Calculated properties

BiSb₇Te₁₂ (space group C2/m) | DD-RSH-CAM | computed DD-RSH-CAM band gap 0.39 eV
ferroelectric perovskite cadmium titanium oxide (space group Pna2₁) | DFT (r2SCAN) | theoretical density 6.27 g/cm^3 | decomposition energy (negative if stable) 26 meV atom⁻¹ | atomization energy per atom 5.38 eV atom⁻¹ [experimental value: CdTiO3 (perovskite, Pnma): density = 6.32 g/cm³]
Y2IrO6 (space group P21/c) | r²SCAN+rVV10 | magnetic moment per atom 0.00 μB/atom
Ca₂Pt₂Ge (space group C2/c), neutral Ca-site vacancy | DFT (r2SCAN) | vacancy-induced change in total magnetic moment 0.00 μB
TlBa₃I₇ (space group Cmcm) | r²SCAN+rVV10 | theoretical density 4.57 g/cm^3 | decomposition energy (negative if stable) 89 meV atom⁻¹ | atomization energy per atom 3.50 eV atom⁻¹
La₆Au₂N (space group P2₁/c) | DFT (r2SCAN) | theoretical density 7.70 g/cm^3 | decomposition energy (negative if stable) 20 meV atom⁻¹ | atomization energy per atom 4.68 eV atom⁻¹ | total DOS at the Fermi energy 0.85 per eV per atom
γ-magnesium silver antimonide | DFT (r2SCAN) | volume per atom 23.0 Å3/atom [experimental value: MgAgSb (I-4c2): volume = 22.27 Å³/atom (diffraction)]
LiGeTe₂ (space group P-1) | DFT (r2SCAN) | mean specific surface energy of the Wulff polyhedron 0.19 J m-2 | dominant facet family's share of the equilibrium crystal shape (ECS) area 41 % | flatness of the equilibrium crystal habit 1.507 | elongation of the equilibrium morphology 1.86 | formation energy of a 5 nm nanoparticle -0.444 eV atom⁻¹
Zr₄SiC₃ (0001) surface (space group P6₃/mmc), slab: large | DFT (r2SCAN) | r2SCAN-calculated fluorine adsorption energy ΔE_F -3.31 eV
Sr₂MgTeO₆ (space group C2/m) | DFT (r2SCAN) | r2SCAN electronic dielectric constant 3.46
Hg₇Cd₂₄AuTe₃₂ (space group P-43m) | r²SCAN+rVV10 | heat of formation -0.41 eV atom⁻¹
RbPt4Ge4 (space group I4/m) | DFT (r2SCAN) | bulk modulus K 108 GPa
TlLa(CO3)2 (space group C2/c) | r²SCAN+rVV10 | computed min. direct gap 4.90 eV
LuYO3 (space group P63cm) | DFT (r2SCAN) | magnetic moment per atom 0.00 μB/atom
Bi4ZrSi5O18 (space group Pm) | DFT (r2SCAN) | volume per atom 14.2 Å3/atom
Tb4TeS3 (space group P63/mmc) | DFT (r2SCAN) | heat of formation -2.12 eV atom⁻¹